Computed values

| compound | space group | case | lab value | method | remark | result |
|---|---|---|---|---|---|---|
| B2 CsAu | - | at 1 GPa | CsAu (CsCl type, Pm-3m) at ambient pressure: optical gap 2.6 eV (298 K) | PBE | - | theoretical bandgap energy 0.92 eV |
| tetragonal Pb₂HfSnO₆ | #123 | - | - | r²SCAN | - | theoretical bandgap energy 2.94 eV |
| trigonal ordered Ga₀.₇₅Al₀.₂₅N | #156 | at 5 GPa | Ga0.75Al0.25N (alloy, P63mc): band gap 3.95 eV (film, 106 nm, 300 K, spectroscopic ellipsometry) | GW (G0W0@PBE) | - | theoretical minimum direct energy gap 3.820 eV |
| LaNbO4 | Pmc21 | - | - | r²SCAN | - | electron effective mass m* 1.91 m0 |
| monoclinic V₇NiO₁₂F₄ | #8 | - | - | r²SCAN | - | maximum local spin moment 1.800 μ_B |
| AlB2-type YSi₂ | - | - | - | LDA | without LO-TO splitting | highest optical phonon frequency at Γ 429 1/cm |
| NaCl-type LuBi | - | -0.8% uniaxial strain along [111] | - | MACE-MPA-0 (machine-learned potential) | without LO-TO splitting | highest optical phonon frequency at Γ 113 1/cm |
| trigonal HfSi₅C₆ | #156 | - | - | PBE | - | calculated density 4.757 g/cc; average nearest-neighbour interatomic distance 1.921 Å; unit-cell parameter a 3.159 Å; cell length c 15.79 Å; mean bond length between the Hf site and its 4 nearest neighbours 2.113 Å |
| bcc Ta | - | at 4.5 GPa | Ta (Im-3m) at ambient pressure: volume 18.01 Å³/atom (diffraction) | EAM (force field) | - | volume 17.5 Å3/atom |
| rhombohedral BiSb₃S₂Te₄ | #160 | +1.2% biaxial strain in the (001) plane | - | PBE+D3(BJ) | - | volume 29.4 Å3/atom |
| orthorhombic Cr₃B₄ | #71 | +1.5% biaxial strain in the (100) plane | unstrained Cr3B4 (Immm): volume 8.20 Å³/atom (diffraction) | optB86b-vdW | - | volume 8.1 Å3/atom |
| MgZnO2 | Pmn21 | +3% uniaxial strain along [001], other dimensions held | - | PBE | - | average nearest-neighbour interatomic distance 2.007 Å; minimum first-shell distance around Zn 2.013 Å; largest Zn–ligand distance in the first coordination shell 2.043 Å |